How well do first-principles methods describe L10 TiRh?

Lattice constant c. Experiment gives 3.35 Å (diffraction), 3.36 Å (tetragonally distorted CsCl type) and 3.354 Å (diffraction). Calculations give 3.386 Å with revTPSS, 3.392 Å with vdW-DF3-opt2, 3.4 Å with rev-vdW-DF2, 3.408 Å with DFT-PBE, 3.4 Å with DFT (r2SCAN), 3.385 Å with r2SCAN+rVV10, 3.357 Å with DFT (LDA), 3.434 Å with PBE0, 3.464 Å with B3LYP, 3.4 Å with hybrid DFT (HSE06), 3.417 Å with MS2, 3.421 Å with revPBE, 3.385 Å with r2SCAN+D4 and 3.378 Å with DFT-PBEsol.

Lattice constant a. Experiment gives 4.173 Å (CuAu type), 2.95 Å (tetragonally distorted CsCl type) and 2.988 Å (diffraction). Calculations give 2.885 Å with HSE06+D3, 2.924 Å with SCAN, 2.894 Å with DFT (LDA), 2.923 Å with DFT-PBEsol, 2.921 Å with AM05, 2.96 Å with DFT-PBE, 2.953 Å with optB88-vdW, 2.938 Å with r2SCAN+D4, 2.989 Å with RPBE, 2.938 Å with vdW-DF3-opt2, 2.926 Å with r2SCAN0, 2.931 Å with hybrid DFT (HSE06), 2.943 Å with DFT (r2SCAN) and 2.918 Å with PBE0.

Volume. In the lab it is 14.95 Å³/atom (diffraction) and 14.60 Å³/atom (diffraction). Calculations give 14.43 Å³/atom with DFT-PBEsol, 14.58 Å³/atom with hybrid DFT (HSE06), 14.55 Å³/atom with SCAN, 14.88 Å³/atom with optB88-vdW, 14.56 Å³/atom with mBEEF, 14.98 Å³/atom with DFT-PBE, 14.97 Å³/atom with PET-OMat-S (machine-learned potential), 14.72 Å³/atom with DFT (r2SCAN), 14.62 Å³/atom with PBE0, 14.69 Å³/atom with TM, 15.22 Å³/atom with revPBE, 15.11 Å³/atom with BEEF-vdW, 14.08 Å³/atom with DFT (LDA) and 14.25 Å³/atom with HSEsol.